Calculated properties

## PdPt₂Rh₂₁ (No. 71)
SevenNet-l3i5 (machine-learned potential) results
V/N: 14 Å^3/atom

## IrMn₃ (No. 139)
PBEsol results
V/N: 11 Å^3/atom

## Co₂Mo₂Nb₃ (No. 166)
PBEsol results
V/N: 15 Å^3/atom

## Cu₂Se₂Sr (No. 164)
r2SCAN results
V/N: 21 Å^3/atom

## Ge₂HfO₈Si (No. 47)
r2SCAN results
V/N: 10 Å^3/atom

## Pt8Cu3AgGa4 (Immm), at 10 GPa
CHGNet 0.3.0 (machine-learned potential) results
V/N: 14 Å^3/atom

## B₂NP (No. 38)
r²SCAN+rVV10 results
V/N: 12 Å^3/atom

## CaGeIrSn (No. 36), at 2 GPa
HSE06 results
V/N: 20 Å^3/atom

## C₁₂H₁₂N₂Te₂ (No. 2), at 2 GPa
HSE06+D3(BJ) results
V/N: 10 Å^3/atom
observed: C12H12N2Te2 (P-1) at ambient pressure: volume = 11.63 Å³/atom (93 K, diffraction)

## LuMgNi₂P₂ (No. 164)
HSE12s results
V/N: 15 Å^3/atom

## Ag₂O₃Si (No. 19), -0.75% biaxial strain parallel to (001)
PBEsol results
V/N: 13 Å^3/atom
observed: unstrained Ag2O3Si (P212121): volume = 13.35 Å³/atom (diffraction)

## Ga₅RuU (No. 123)
PBEsol results
remark: not the ground state
V/N: 17 Å^3/atom

## CeSn (No. 221)
r2SCAN results
V/N: 29 Å^3/atom

## WCo3CuAl3 (P4mm)
r2SCAN results
V/N: 13 Å^3/atom

## Sc8Cd3Ag (C2/m)
PBEsol results
V/N: 22 Å^3/atom

## Ag₂Au₈NbTa (No. 123)
PET-OMat-S (machine-learned potential) results
V/N: 18 Å^3/atom

## Ni2PdAl (P4/mmm)
OFR2 results
V/N: 12 Å^3/atom

## Hg₄STe₃ (No. 215), -1.5% biaxial strain parallel to (001)
r2SCAN results
V/N: 33 Å^3/atom

## B₂MoNi (No. 62)
SevenNet-l3i5 (machine-learned potential) results
remark: doubtful: it relaxed to a cell whose proportions differ from the given one's by over 8%
V/N: 9 Å^3/atom

## BHfZr (No. 10), -1.6% biaxial strain parallel to (001)
r2SCAN results
V/N: 16 Å^3/atom

## NbO₈TiV₂ (No. 10)
SevenNet-l3i5 (machine-learned potential) results
V/N: 11 Å^3/atom

## AlB2-type B₂Ta (No. 191), under uniaxial strain of -0.5% in the [0001] direction
PET-OMat-S (machine-learned potential) results
V/N: 9 Å^3/atom
observed: unstrained B2Ta (P6/mmm): volume = 8.90 Å³/atom (diffraction)

## Ag₂CdGeSe₃Te (No. 8)
SOGGA results
V/N: 27 Å^3/atom

## body-centered cubic Sr, -0.75% biaxial strain parallel to (111)
optB88-vdW results
V/N: 51 Å^3/atom
observed: unstrained Sr (Fm-3m): volume = 56.32 Å³/atom (diffraction)

## Se₂Zr (No. 166)
r²SCAN+rVV10 results
V/N: 26 Å^3/atom

## Al₂B₅N₄Sb₃ (No. 160)
r²SCAN+rVV10 results
V/N: 12 Å^3/atom

## HfMg₃Zr₂ (No. 139), -2% biaxial strain parallel to (110)
PET-OMAD-S (machine-learned potential) results
V/N: 21 Å^3/atom

## Pb₅STe₄ (No. 44)
r2SCAN results
V/N: 34 Å^3/atom

## MgCN2 (R-3m), -1% biaxial strain in the (11-20) plane
MACE-MPA-0 (machine-learned potential) results
V/N: 11 Å^3/atom

## FeSi₂ (No. 12)
HISS results
V/N: 12 Å^3/atom
observed: FeSi2 (P4/mmm): volume = 12.88 Å³/atom (diffraction)

## As₄CaSr (No. 12)
vdW-DF3-opt1 results
V/N: 24 Å^3/atom

## BN (F-43m), -1% biaxial strain in the (111) plane
LDA results
V/N: 6 Å^3/atom
observed: unstrained BN (F-43m): volume = 5.91 Å³/atom (diffraction)